Computed values

GGA-PBE predicts that RhCo (space group P4/mmm) (1 + 1 superlattice) has a volumetric mass density of 10.63 g/cc, a ⟨d_NN⟩ of 2.599 Å, a lattice constant a of 2.646 Å, a unit-cell edge length c of 3.609 Å, a mean separation ⟨d⟩ between cobalt and its 12 closest neighbors of 2.615 Å and a mean separation ⟨d⟩ between rhodium and its 12 closest neighbors of 2.615 Å.

PET-MAD-S 1.6 (machine-learned potential) predicts that rhombohedral Bi has an atomic volume of 37 Å³/atom. In experiments on Bi (R-3m), the volume is 34.99 Å³/atom (4 K, diffraction).

PET-OMat-S (machine-learned potential) gives SnGeO₄ (space group Cmmm) (1 + 1 superlattice) an atomic volume of 11 Å³/atom.

RPBE gives Fe₄RuPd (space group Cmmm) (1 + 1 superlattice) an electronic density of states near the Fermi level (within about 0.4 eV) of 0.919 states/eV per atom, a spin polarization around the Fermi energy of -17.23 % and a maximum atom-resolved spin moment of 2.806 μB.

r²SCAN+rVV10 gives a sheet of SbGaSe2S (two layers, parallel, Se over S) (remark: doubtful) an E_vac − E_CBM of 4.8 eV.

PET-OMat-S (machine-learned potential) predicts that ScTlS2 (space group R-3m) has a C44 of 26.96 GPa, a maximum phonon frequency at Γ (simulation cell) of 298.1 cm^-1, a Poisson's ratio (Hill) of 0.265, a longitudinal sound velocity v_l (polycrystalline) of 4.030 km/s, a transverse sound velocity v_t of the polycrystalline aggregate of 2.280 km/s and an elastic-constant Debye temperature T_D of 263.2 K.

rev-vdW-DF2 predicts that a freestanding sheet of PbCl₂ (two layers, parallel, Cl over a deeper Cl) has an IP of 7.4 eV.

GGA-PBEsol predicts that FeMnC₂O₆ (space group R32) (2 + 2 superlattice) (remark: not the ground state) has an atomic volume of 10 Å³/atom.

GGA-PBEsol gives Mg₃P₂ (space group P3̄m1) an enthalpy of formation of -0.6 eV per atom. Experiment gives Mg3P2 (cubic, Ia-3) a formation enthalpy of -0.966 eV/atom.

HSE06@PBE gives defect chalcopyrite Al₂CdS₄ a theoretical band-gap energy of 3.7 eV. Measurements on Al2CdS4 (I-4) find a band gap of 3.82 eV (single crystal, 295 K, transmittance and reflectance).

GGA-PBEsol gives VTiO₄ (space group Cmmm) (1 + 1 superlattice) a mean separation ⟨d⟩ between titanium and its 6 closest neighbors of 1.951 Å.

LDA predicts that InYN₂ (space group R3̄m) has a hole effective mass (harmonic mean over directions) of 0.612 m_0.

PET-MAD-S 1.6 (machine-learned potential) gives Cd₄S₂TeSe (space group P4̄m2) (2 + 2 superlattice) an enthalpy of formation of -0.7 eV per atom.

GGA-PBE predicts that HfZr (space group P-6m2) (1 + 1 superlattice) has an electronic density of states near the Fermi level (within about 0.4 eV) of 1.008 states/eV per atom, an intraband plasma frequency ω_p (isotropic average) of 3.789 eV, an ab-plane unscreened plasma frequency of 3.853 eV, an intraband plasma energy for polarisation parallel to the c axis of 3.656 eV, a directionally averaged resistivity–mean free path product of 15.31 10⁻¹⁶ Ω m² and an ab-plane ρ × λ of 16.01 10⁻¹⁶ Ω m².

GGA-PBEsol gives GaInAsP (space group Pmm2) (remark: doubtful: the gap is so narrow that the bands may be inverted) a hole effective mass (harmonic mean over directions) of 0.062 m_0.

rSCAN predicts that Al₂Mn₂SiGe (space group P4mm) (1 + 1 superlattice) has a magnetization M of 0.7 μB per atom.

MACE-MPA-0 (machine-learned potential) predicts that Ga₂InP₃ (space group P3m1) has an atomic volume of 23 Å³/atom.

GGA-PBE gives tetragonal BaO₂ an enthalpy of formation of -1.9 eV per atom. As measured, it has a formation enthalpy of -629.7 kJ/mol, or -2.175 eV/atom (298 K).

GGA-PBE gives Al₂Y₂SiGe (space group Amm2) (1 + 1 superlattice) an electronic density of states near the Fermi level (within about 0.4 eV) of 0.301 states/eV per atom.

r²SCAN predicts that Ni₂PtRuSi₂Ge₂ (space group Pm) (1 + 1 superlattice) (remark: doubtful: it includes the strain energy of another functional's geometry) has an enthalpy of formation of -0.4 eV per atom.

LDA (VWN) gives a freestanding sheet of GaTe (two layers, turned 180°, Te over Ga) a theoretical band-gap energy of 0.7 eV.

HSE06@PBE gives a sheet of MoSe2 (two layers, parallel, Se over a hollow) (remark: doubtful) an E_vac − E_CBM of 3.5 eV.

GW (G0W0@PBE) gives 1T-HfSe2 (space group P-3m1) a theoretical band-gap energy of 0.9 eV. As measured, HfSe2 (P-3m1) has a band gap of 1.13 eV (CdI2 type, indirect, optical absorption).

LDA predicts that a freestanding sheet of InS (two layers, turned 180°, S over S) has an E_vac − E_CBM of 5.0 eV.

PET-OMat-S (machine-learned potential) gives SnAg₄Li₂Ge (space group P4/mmm) (1 + 1 superlattice) an atomic volume of 18 Å³/atom.

CHGNet 0.3.0+D3(BJ) (machine-learned potential) gives a freestanding sheet of MoTe₂ (two layers, parallel, Te over Te) a bilayer E_bind per unit area of 0.466 J/m².

r²SCAN predicts that ZB GaAs has a bulk modulus B of 72 GPa. Measurements on it find a bulk modulus of 75.5 GPa (300 K, adiabatic).

SevenNet-l3i5+D3(BJ) (machine-learned potential) predicts that a freestanding sheet of MoSeTe (two layers, parallel, Se over a hollow) has a bilayer E_bind per unit area of 0.585 J/m².

MACE-MPA-0+D3(BJ) (machine-learned potential) predicts that GaAlIn₂O₆ (space group P3̄m1) (2 + 2 superlattice) has an enthalpy of formation of -2.2 eV per atom.

PET-OMat-S+D3(BJ) (machine-learned potential) gives a sheet of WSSe an enthalpy of formation of -0.6 eV per atom.

PBE+D3(BJ) predicts that a freestanding sheet of ZrTe₂ has a lattice constant a of 3.891 Å, a ⟨d_NN⟩ of 2.898 Å and an out-of-plane distance between the outermost atoms of 3.662 Å.

r²SCAN gives Sn₂Pb₂TeSSe₂ (space group P4/mmm) (1 + 1 superlattice) an atomic volume of 29 Å³/atom.